GGA-PBEsol run on WHfS4 [I-4] finished: V/N = 22.3 Å^3/atom
GGA-PBE run on L21 LuAu2In finished: density of electronic states g(E) within roughly 0.2 eV on either side of the Fermi level = 0.419 states/eV per atom, average band velocity magnitude at EF = 9.008 10⁵ m/s, direction-averaged Drude plasma frequency = 6.656 eV, ρ × λ (directional average) = 10.80 10⁻¹⁶ Ω m²
EAM (force field) run on B2 CoFe [Pm-3m], at 5 GPa finished: V/N = 11.1 Å^3/atom; vs lab value: CoFe (Pm-3m) at ambient pressure: volume = 11.66 Å³/atom (diffraction)
GGA-PBEsol run on Zr2NbN3 [Cmmm] (remark: doubtful: it includes the strain energy of another functional's geometry) finished: energy per atom referenced to the I4/mmm atomic arrangement = 5.107 meV/atom
GGA-PBEsol run on VFe2Al [Fm-3m] finished: V/N = 11.2 Å^3/atom
GGA-PBE run on Ti5Al2C3 [R-3m], under biaxial strain of -1% in the (0001) plane finished: V/N = 13.1 Å^3/atom
GGA-PBEsol run on Sn4BNS2 [P-3m1] finished: density of electronic states g(E) within roughly 0.2 eV on either side of the Fermi level = 0.368 states/eV per atom
GGA-PBEsol run on CoRu3GeSi3 [Pm] finished: magnetic moment per atom = 0.05 Bohr magnetons per atom
GW (G0W0@PBE) run on rocksalt PbSe finished: theoretical minimum direct energy gap = 0.499 eV; vs lab value: smallest direct gap = 0.29 eV (rocksalt, 300 K, direct)
PBE+D3 run on La6ZnSnC2 [P4/mmm], on the lattice of La6ZnGeC2 finished: theoretical E_gap = 0.00 eV
GGA-PBEsol run on C49-TiSi2 finished: density of electronic states g(E) within roughly 0.2 eV on either side of the Fermi level = 0.263 states/eV per atom
B3LYP run on NaCu7O4 [P2/m] finished: theoretical minimum direct energy gap = 2.618 eV
GGA-PBEsol run on ordered Si2.5Ge0.5N4 [Pm], +3% axial strain in the [100] direction finished: theoretical minimum direct energy gap = 3.962 eV
GGA-PBE run on hawleyite (CdS), under biaxial strain of +1.5% in the (111) plane finished: ΔE vs. the undeformed cell = 3.401 meV/atom, direction-averaged in-plane stress σip (positive for tension) = 1.379 GPa
GGA-PBEsol run on ordered GeTe0.25Se0.75 [R3m], at p = 2 GPa finished: V/N = 22.1 Å^3/atom
PET-OMat-S (machine-learned potential) run on IrNi2Si6 [P-3m1] (remark: without LO-TO splitting) finished: highest Γ-point phonon frequency = 372 cm^-1
PBE+D3(BJ) run on Se [P3121], +2% axial strain in the [11-20] direction finished: unit-cell parameter a = 4.063 Å, lattice constant c = 5.115 Å, theoretical density = 5.312 g/cm3, mean nearest-neighbor separation = 2.439 Å, shortest Se nearest-neighbour distance = 2.439 Å, longest Se bond length in the first coordination shell = 2.444 Å; vs lab value: unstrained Se (gray (hexagonal), P3121): a = 4.36, c = 4.95 Å; unstrained Se (hexagonal, P3121): density = 4.8 g/cm³ (300 K)
DFT-LDA run on SrHfPt2 [Amm2] finished: formation energy = -0.73 eV atom⁻¹
PET-MAD-S 1.6 (machine-learned potential) run on W3AlC2 [P63/mmc] finished: G_Hill = 121.7 GPa, aggregate Young's modulus Y (VRH) = 313.0 GPa, c11 = 369.5 GPa, c12 = 140.0 GPa, c13 = 189.0 GPa, c33 = 446.9 GPa
GW (G0W0@LDA) run on cubic SrTiO3, under biaxial strain of +2% in the (001) plane finished: theoretical E_gap = 3.32 eV; vs lab value: unstrained SrTiO3 (Pm-3m): band gap = 3.2 eV (powder, photoelectrochemical photocurrent spectrum)
SCAN run on IrCuAl [Fmmm] (remark: doubtful: it relaxed to a cell whose proportions differ from the given one's by over 8%) finished: theoretical E_gap = 0.00 eV
GGA-PBE run on sulvanite Cu3NbS4 [P-43m] finished: bulk elastic modulus = 41 GPa
PBE+D3(BJ) run on Si2Bi2O [I4/mmm] finished: V/N = 29.8 Å^3/atom
DFT-LDA run on TaAl3 [I4/mmm], in the VAl3 lattice finished: density of electronic states g(E) within roughly 0.2 eV on either side of the Fermi level = 0.138 states/eV per atom